Simulation summary

Calculations on half-Heusler ScNiBi (F-43m) with PBEsol yield a unit cell dimension a of 6.167 Å, a ρ_calc of 8.855 g cm⁻³, an average nearest-neighbor distance of 2.670 Å and an average distance from Sc to its 4 nearest neighbors of 2.670 Å. In the lab, it shows a = 6.19 Å (half-Heusler (MgAgAs type), single crystal, X-ray diffraction). With r2SCAN, we obtain for AgTlI2 (I4/mcm) a unit cell dimension a of 8.414 Å, a unit-cell edge length c of 7.767 Å, a ρ_calc of 6.839 g cm⁻³ and an average nearest-neighbor distance of 3.075 Å. In experiments on it, a = 8.34, c = 7.66 Å (tetragonal, powder). Calculations on cubic ZrN (5 GPa) with PBEsol yield a unit cell dimension a of 4.525 Å, a ρ_calc of 7.542 g cm⁻³, an average nearest-neighbor distance of 2.263 Å, a shortest Zr nearest-neighbour distance of 2.263 Å, a longest Zr–neighbour distance in the first coordination sphere of 2.263 Å and a volumetric strain of -1.772 %. Measurements on ZrN (B1, Fm-3m) at ambient pressure find a density of 7.3 g/cm³ (X-ray). Measurements on ZrN (fcc, Fm-3m) at ambient pressure find a = 4.577 Å. With PBEsol, we obtain for zinc-blende CdTe (F-43m) a unit cell dimension a of 6.502 Å, a ρ_calc of 5.800 g cm⁻³, an average nearest-neighbor distance of 2.815 Å, a shortest Cd nearest-neighbour distance of 2.815 Å and a longest Cd–neighbour distance in the first coordination sphere of 2.815 Å. As measured, it has a = 6.481 Å (zincblende, 298 K) and a density of 5.86 g/cm³ (cubic). Calculations on ilmenite-type MgGeO3 (R-3) with PBEsol yield a unit cell dimension a of 4.962 Å, a unit-cell edge length c of 13.76 Å, a ρ_calc of 4.923 g cm⁻³ and an average nearest-neighbor distance of 1.902 Å. When it is measured, a = 4.94, c = 13.76 Å (hexagonal, single crystal) and the density is 4.97 g/cm³ (ilmenite). Calculations on rhombohedral perovskite KNbO3 (ε_[0001] = +0.5%, uniaxial) with PBEsol yield a unit cell dimension a of 5.650 Å, a unit-cell edge length c of 6.980 Å, a ρ_calc of 4.646 g cm⁻³, an average nearest-neighbor distance of 2.073 Å, a shortest Nb nearest-neighbour distance of 1.901 Å and a longest Nb–neighbour distance in the first coordination sphere of 2.116 Å. In experiments on unstrained KNbO3 (orthorhombic, Amm2), the density is 4.617 g/cm³. With PBEsol, we obtain for Al2BAs3 (I-4m2) (-1% biaxial strain in the (110) plane) a unit cell dimension a of 3.766 Å, a unit-cell edge length c of 16.46 Å, a ρ_calc of 4.120 g cm⁻³, an average nearest-neighbor distance of 2.294 Å, a shortest B nearest-neighbour distance of 2.188 Å and a longest B–neighbour distance in the first coordination sphere of 2.188 Å. Calculations on vacancy-ordered double perovskite Cs2SnCl6 (Fm-3m) with PBEsol yield a unit cell dimension a of 10.35 Å, a ρ_calc of 3.582 g cm⁻³, an average nearest-neighbor distance of 2.719 Å, a shortest Cl nearest-neighbour distance of 2.451 Å and a longest Cl–neighbour distance in the first coordination sphere of 2.451 Å. As measured, it has a = 10.355 Å (K2PtCl6 type). Calculations on wurtzite AlN (ε_[11-20] = +0.75%, uniaxial) with PBEsol yield a unit cell dimension a of 3.115 Å, a unit-cell edge length c of 4.981 Å, a ρ_calc of 3.236 g cm⁻³, an average nearest-neighbor distance of 1.894 Å, a shortest N nearest-neighbour distance of 1.894 Å and a longest N–neighbour distance in the first coordination sphere of 1.905 Å. As measured, unstrained AlN (hcp, P63mc) has a = 3.11, c = 4.975 Å. As measured, unstrained AlN (hexagonal, P63mc) has a density of 3.25 g/cm³ (293 K). Calculations on fluorite-type NbH2 (Fm-3m) with PBEsol yield a unit cell dimension a of 4.518 Å, a ρ_calc of 6.836 g cm⁻³ and an average nearest-neighbor distance of 1.956 Å. Experimentally, NbH2 (Fm-3m) has a = 4.563 Å (fluorite type). With r2SCAN, we obtain for β-cristobalite SiO2 (I-42d) (ε_biax = +0.75% in the (001) plane) a unit cell dimension a of 5.002 Å, a unit-cell edge length c of 7.306 Å, a ρ_calc of 2.183 g cm⁻³, an average nearest-neighbor distance of 1.613 Å, a shortest Si nearest-neighbour distance of 1.613 Å and a longest Si–neighbour distance in the first coordination sphere of 1.613 Å. Experimentally, unstrained SiO2 (tridymite, orthorhombic) has a density of 2.27 g/cm³. Experimentally, unstrained SiO2 (β-cristobalite, I-42d) has a = 5.07, c = 7.17 Å. Calculations on W3Ni (Pm-3m) with PBEsol yield a unit cell dimension a of 3.861 Å, a ρ_calc of 17.61 g cm⁻³ and an average nearest-neighbor distance of 2.730 Å. With PBEsol, we obtain for wurtzite GaN (ε_biax = -1.5% in the (0001) plane) a unit cell dimension a of 3.134 Å, a unit-cell edge length c of 5.221 Å, a ρ_calc of 6.263 g cm⁻³, an average nearest-neighbor distance of 1.927 Å, a shortest Ga nearest-neighbour distance of 1.927 Å and a longest Ga–neighbour distance in the first coordination sphere of 1.946 Å. Experimentally, unstrained GaN (P63mc) has a = 3.189, c = 5.186 Å (300 K). Experimentally, unstrained GaN (wurtzite, P63mc) has a density of 6.1 g/cm³ (300 K). Calculations on cubic Mg2Ge (4.5 GPa) with PBEsol yield a unit cell dimension a of 6.209 Å, a ρ_calc of 3.365 g cm⁻³, an average nearest-neighbor distance of 2.688 Å, a shortest Mg nearest-neighbour distance of 2.688 Å, a longest Mg–neighbour distance in the first coordination sphere of 2.688 Å and a volumetric strain of -7.074 %. In experiments on Mg2Ge (Fm-3m) at ambient pressure, a = 6.378 Å. In experiments on Mg2Ge (antifluorite, Fm-3m) at ambient pressure, the density is 3.08 g/cm³. With PBEsol, we obtain for CaF2-type CoSi2 (2 GPa) a unit cell dimension a of 5.295 Å, a ρ_calc of 5.151 g cm⁻³, an average nearest-neighbor distance of 2.293 Å, a shortest Si nearest-neighbour distance of 2.293 Å, a longest Si–neighbour distance in the first coordination sphere of 2.293 Å and a volumetric strain of -1.002 %. Measurements on CoSi2 (cubic, Fm-3m) at ambient pressure find a density of 4.9 g/cm³ (298 K). Measurements on CoSi2 (fluorite, Fm-3m) at ambient pressure find a = 5.36 Å (298 K). With PBEsol, we obtain for LaIrSi3 (I4mm) (+1% biaxial strain in the (001) plane) a unit cell dimension a of 4.297 Å, a unit-cell edge length c of 9.738 Å, a ρ_calc of 7.671 g cm⁻³, an average nearest-neighbor distance of 2.533 Å, a shortest Si nearest-neighbour distance of 2.365 Å and a longest Si–neighbour distance in the first coordination sphere of 2.598 Å. Experimentally, unstrained LaIrSi3 (I4mm) has a = 4.278, c = 9.83 Å (diffraction).